Formula & Space group & Case & Method & Remark & Volume [Å³/atom] & experiment \\
\hline
Pb$_5$S$_6$Sn$_5$Te$_4$ & Cm & +2.4% isotropic strain within the (100) plane & PBE & - & 31.6 & - \\
AlTiBi$_{2}$O$_{6}$ & No. 38 & - & SevenNet-0 (machine-learned potential) & - & 12.4 & - \\
tetragonal EuO$_3$Ti & - & +2.4% isotropic strain within the (001) plane & r2SCAN & - & 12.2 & unstrained EuO3Ti (Pm-3m): volume = 11.91 Å³/atom (diffraction) \\
HfMoO$_5$ & C2 & at 8 gigapascals & PET-MAD-S 1.6 (machine-learned potential) & - & 11.5 & - \\
As$_4$Mo$_3$Ta & Pmm2 & - & PBE & - & 16.7 & - \\
O$_5$TaV & Pm & - & LDA & - & 11.9 & O5TaV (Pnma): volume = 16.19 Å³/atom (diffraction) \\
AlCNa$_3$Se & Ima2 & - & PBEsol & - & 19.9 & - \\
BaO$_3$Ti & Amm2 & at 2.5 gigapascals & rigid-ion Morse (force field) & doubtful & 12.6 & BaO3Ti (Amm2) at ambient pressure: volume = 12.85 Å³/atom (diffraction) \\
As$_2$Ga$_3$P & P3m1 & - & PBEsol & - & 21.8 & - \\
As$_2$In$_6$P$_3$Sb & P31m & -2% isotropic strain within the (0001) plane & PBE & - & 28.2 & - \\
CN$_2$NbW$_2$ & Cm & +1.5% isotropic strain within the (001) plane & PBEsol & - & 10.5 & - \\
Br$_2$ClCs$_3$ & P$\bar{6}$m2 & - & r2SCAN & - & 46.6 & - \\
Al$_2$CoGeNi$_2$ & P4mm & uniaxial strain ∥ [110]: -2.4% & PET-OMat-S (machine-learned potential) & - & 12.1 & - \\
AgCoSi$_2$ & Pmn2$_1$ & at 1.5 gigapascals & vdW-DF-C09 & - & 13.9 & - \\
BiO$_3$Ru & R3c & uniaxial strain ∥ [0001]: +0.75% & PBE & - & 12.4 & - \\
PdPt$_3$Zn$_4$ & Pmm2 & +2.25% isotropic strain within the (001) plane & SevenNet-l3i5 (machine-learned potential) & - & 15.0 & - \\
B$_3$Ru$_2$ & P6$_3$/mmc & - & PBEsol & - & 9.2 & volume = 9.36 Å³/atom (diffraction) \\
zinc-blende GaP & F-43m & at 3 GPa & GFN1-xTB (tight binding) & - & 21.6 & GaP (F-43m) at ambient pressure: volume = 20.24 Å³/atom (diffraction) \\
Au9InSn2 & P2 & - & PBEsol & - & 18.3 & - \\
Heusler Co$_2$FeSi & - & +0.5% isotropic strain within the (001) plane & MACE-MPA-0 (machine-learned potential) & - & 11.1 & - \\
A15 GaNb$_3$ & - & - & SevenNet-0 (machine-learned potential) & - & 17.5 & volume = 17.21 Å³/atom (diffraction) \\
Al$_3$GaN$_6$Sc$_2$ & Cm & uniaxial strain ∥ [100]: +0.5% & MACE-MPA-0 (machine-learned potential) & - & 9.8 & - \\
CoIrMo$_6$ & Pm$\bar{3}$ & +1.5% isotropic strain within the (111) plane & PBE & - & 15.3 & - \\
Al$_2$LaO$_6$Y & R32 & uniaxial strain ∥ [0001]: +1% & r2SCAN & - & 10.6 & - \\
Co$_2$Er$_2$Mg$_3$ & Pnma & - & PBE & - & 20.0 & - \\
WMo2S6 & Cm & -1.5% uniaxial strain along [010] & MACE-MPA-0+D3(BJ) (machine-learned potential) & - & 17.5 & - \\
H$_6$LaO$_6$Y & P$\bar{6}$ & -1.2% isotropic strain within the (0001) plane & PET-OMat-S (machine-learned potential) & - & 9.5 & - \\
C$_3$NbTa$_2$ & C2/m & uniaxial strain ∥ [001]: +1.6% & PBE & - & 11.3 & - \\
GeMgO$_3$ & Cm & - & rigid-ion Morse (force field) & - & 10.9 & GeMgO3 (C2/c): volume = 10.88 Å³/atom (293 K, diffraction) \\
CHfN$_2$Ti$_2$ & Imm2 & uniaxial strain ∥ [100]: -1% & PET-MAD-S 1.6 (machine-learned potential) & - & 10.5 & - \\
GeSiTi$_2$ & Pmmm & - & PET-MAD-S 1.6 (machine-learned potential) & - & 15.2 & - \\
IrAl6 & I4/mmm & - & PET-OMat-S (machine-learned potential) & - & 15.8 & - \\